Computed values

compound  space group  case  functional  result  expt.
C6H10Cl4N4Ni  P-1  -  mTASK  theoretical smallest direct gap 1.589 eV  -
W3Se3S2Te  Cm  +6.75% shear, axes [100] and [010]  r2SCANh  theoretical smallest direct gap 1.844 eV; median of the energy distribution of optical transitions 4.964 eV  -
Ca3SiO  Imma  -  HSE06  theoretical smallest direct gap 0.629 eV  band gap 0.87 eV (powder, diffuse reflectance)
Cs3Cl2Br  P-6m2  [0001] axis strained uniaxially by +0.8%  GW (G0W0@PBE)  theoretical smallest direct gap 6.866 eV  -
Au2ZnSiS4  I-4  -  HSE06  theoretical smallest direct gap 1.629 eV  -
TeAsCl  P3m1  -  DD-r2SCANH  theoretical smallest direct gap 1.776 eV  -
ordered AlGaS2.5Se0.5  C2  +0.75% (001) biaxial strain  SCAN+rVV10  theoretical smallest direct gap 1.771 eV  -
MgHgTe2  Pmn21  -0.75% uniaxial strain along [010]  HSE06  theoretical smallest direct gap 1.333 eV; reciprocal of the direction-averaged inverse hole effective mass 0.415 m0; strain energy per atom 0.244 meV per atom; uniaxial normal stress (compression negative) -0.299 GPa  -
Ag2GeS2Te  Imm2  -  HSE06  theoretical smallest direct gap 1.047 eV  -
magnesium lanthanum hafnium oxide MgLa2HfO6  R-3  -  r2SCAN0  theoretical smallest direct gap 7.557 eV  -
MgTiF6  P-31c  -  HSE06  theoretical smallest direct gap 6.978 eV; median of the energy distribution of optical transitions 11.42 eV  -
C14H24Ge2  C2/m  -  rVV10  theoretical smallest direct gap 4.378 eV  -